Calculated properties

optB88-vdW//rev-vdW-DF2 run on CH3CCC(CH3)O adsorbed on the (100) facet of RuAl with Al as the terminating layer (remark: the same calculation in rev-vdW-DF2 missed its lab check on binding energies) finished: harmonic free energy of adsorption at 10 Pa (200 °C) = -1.58 eV, harmonic free energy of adsorption at 10 Pa (300 °C) = -1.28 eV, harmonic free energy of adsorption at 10 Pa (400 °C) = -0.98 eV
RPBE run on AuCu3-type ScGa3 finished: lattice constant a = 4.168 Å; vs measured: a = 4.095 Å (diffraction)
ωB97M-V//ωB97X-D3(BJ) run on gaseous FeI2(CO)4, name: tetracarbonyldiiodoiron finished: change in the cation's energy on relaxing from the neutral's geometry (the cation is rearranged) = -0.73 eV, change in the anion's energy on relaxing from the neutral's geometry = -0.63 eV
r2SCAN+rVV10 run on Se vacancy near the interface of amorphous HfO2 on monolayer WSe2, 1.6 Å into the 2D WSe2 monolayer from interface 1, 3 W nearest neighbours (remark: one site in one model; the same calculation in HSE06 missed its lab check) finished: transition level above valence band of monolayer WSe2 (0/-1) = 0.98 eV
PBEsol run on Cl substituting for Cu at the coincidence interface of Al-terminated θ-CuAl2(001) with Ti(0001), one solute atom per 1.08 nm², with Ti strained 0.1% and -3.6% to fit a 3:15 surface-cell match at 15° rotation (remark: the same calculation in r2SCAN missed its lab check; an idealized interface, with no sites tried inside the Ti; the partner has distorted; the interface was relaxed in a higher electronic state; the conductor would break within itself first) finished: Rice-Wang change in the work of separation per solute atom (negative if embrittling) (solute on the CuAl2 fracture surface) = -0.53 eV
transition-state theory on r2SCAN+rVV10 run on bare TiN(100), reaction [C6H6N]* + MoOCl4 → Cl* + [C6H6N]MoOCl3 at a full inhibitor layer of aniline (bound by aniline → C6H6N* + ½ H2; 4.5 per nm²), 1.78 nm² cell, gas at 10 Pa (remark: not checked against measurements; an unconfirmed saddle; other bonds change too; with estimated vibrations) finished: log10 of the reverse rate constant in s⁻¹ (400 °C) = 9.7, log10 of the reaction probability per collision (400 °C) = 0.0
r2SCAN run on amorphous InGaZnO4 (cooled at 270 K/ps), O atom (bonded to 1 In, 1 Ga and 1 Zn; 2.80 Å from the defect) at interstitial H (charge -1; as H on metal; nearest metals Zn at 1.7 Å, In at 1.9 Å, Ga at 2.9 Å, In at 3.1 Å and Ga at 3.5 Å) (remark: such values missed their lab check; a learned potential made the glass; usually not the lowest form at this charge; includes a lasting rearrangement of the glass) finished: quadrupole coupling C_Q of ¹⁷O = 3.69 MHz, field-gradient asymmetry η = 0.39
r2SCAN + Boltzmann transport with a constant mean free path run on TiCuGe (space group #62), r2SCAN-optimized geometry with lattice parameters b < a < c (remark: this method missed its lab check) finished: ordinary weak-field Hall coefficient at 295 K (negative if electron-like) (field along a) = 0.711 ×10⁻¹⁰ m³/C, ordinary weak-field Hall coefficient at 295 K (negative if electron-like) (field along b) = 4.51 ×10⁻¹⁰ m³/C, ordinary weak-field Hall coefficient at 295 K (negative if electron-like) (field along c) = 1.43 ×10⁻¹⁰ m³/C, ordinary weak-field Hall coefficient at 295 K (negative if electron-like) (averaged over directions) = 2.22 ×10⁻¹⁰ m³/C